Formula & Space group & lab value & Functional & Volume [Å³/atom] \\
\hline
BaCu2Te2 & I4/mmm & - & r2SCAN+rVV10 & 25.4 \\
monoclinic Mn₃B₁₀ & C2/m & - & PBEsol & 7.2 \\
K2CdSiS4 & C222 & - & HSEsol & 23.4 \\
monoclinic PbBiO₂I & C2/m & - & r2SCAN+rVV10 & 23.3 \\
triclinic LiAuS₂ & P1̄ & - & r²SCAN & 19.4 \\
trigonal NaAg₃Te & P3̄ & - & r2SCAN+rVV10 & 24.0 \\
orthorhombic W₂CoNiSi₂ & Cmcm & - & r²SCAN & 12.1 \\
orthorhombic LaAcMo₂N₆ & Pmc2₁ & - & r2SCAN+D4 & 13.3 \\
half-Heusler LiZnN & - & volume = 9.67 Å³/atom (diffraction) & PBE & 9.9 \\
Mo3NiB3 & Cmcm & - & PBE & 10.4 \\
LuAuTe2 & P3m1 & - & r2SCAN+rVV10 & 29.8 \\
NpVB4 & Pbam & - & r²SCAN & 10.2 \\
rhombohedral NaFe₃O₆ & R3 & - & r²SCAN & 10.0 \\
orthorhombic RbMnFeF₆ & Imma & - & r2SCAN+U & 16.2 \\
Mg3SnP2Te2 & P-4m2 & - & r²SCAN & 28.9 \\
tetragonal Bi₂CuO₄ & I422 & Bi2CuO4 (P4/ncc): volume = 14.96 Å³/atom (30 K, diffraction) & r2SCAN+rVV10 & 15.1 \\